Computed values

[DFT (PBEsol)] NaBa2C6S2 [P-3m1]: bulk modulus B_0 = 72 GPa
[r2SCAN meta-GGA] HgCdZn2S4 [I-42m]: bulk modulus B_0 = 68 GPa
[r²SCAN+rVV10] Cs8AuTl6In5 [C2/c]: bulk modulus B_0 = 13 GPa
[r2SCAN meta-GGA] Tb2InGe2 [P4/mbm]: bulk modulus B_0 = 74 GPa
[r2SCAN meta-GGA] Cu2GeO3 [P-1]: bulk modulus B_0 = 85 GPa
[r²SCAN+U] AlSiCN [P3m1]: bulk modulus B_0 = 217 GPa
[r²SCAN+U] Na6Cu3Ti2GeO12 [Pc]: bulk modulus B_0 = 75 GPa
[DFT (PBEsol)] MnBe [Pm-3m]: bulk modulus B_0 = 163 GPa
[r2SCAN meta-GGA] Sc2Mo2C3 [C2/m]: bulk modulus B_0 = 168 GPa
[r2SCAN meta-GGA] Zr3TaC4 [Pm-3m]: bulk modulus B_0 = 257 GPa
[r2SCAN meta-GGA] Sr2Ru3O8 [C2/m]: bulk modulus B_0 = 127 GPa
[r2SCAN meta-GGA] Ba4FeZnN2 [P4/mmm]: bulk modulus B_0 = 35 GPa
[r²SCAN+U] CrO2 [P-31m]: bulk modulus B_0 = 222 GPa [experiment: CrO2 (P42/mnm): bulk modulus = 235 GPa (powder, high-pressure X-ray diffraction)]
[r2SCAN meta-GGA] ordered Mg0.2Cd0.8Cu [P4/mmm]: bulk modulus B_0 = 98 GPa
[r2SCAN meta-GGA] MnAg2 [Immm]: bulk modulus B_0 = 99 GPa
[r2SCAN meta-GGA] Lu2Ta3N4 [P63/mmc]: bulk modulus B_0 = 266 GPa
[r2SCAN meta-GGA] AlMoReO6 [P4_2nm]: bulk modulus B_0 = 274 GPa
[r²SCAN+rVV10] YB [Cmcm]: bulk modulus B_0 = 72 GPa
[r2SCAN meta-GGA] MoO2F [P4/mmm]: bulk modulus B_0 = 183 GPa
[r2SCAN meta-GGA] TiV2O7 [Pa-3]: bulk modulus B_0 = 68 GPa
[r²SCAN+rVV10] Cs2In2O3 [P2_13]: bulk modulus B_0 = 52 GPa
[r²SCAN+rVV10] Zn3GaAsS3 [Pmm2]: bulk modulus B_0 = 78 GPa
[r²SCAN+rVV10] V5SbO15 [P4/n]: bulk modulus B_0 = 53 GPa
[r²SCAN+rVV10] Y3Pd7Au2 [P2/m]: bulk modulus B_0 = 146 GPa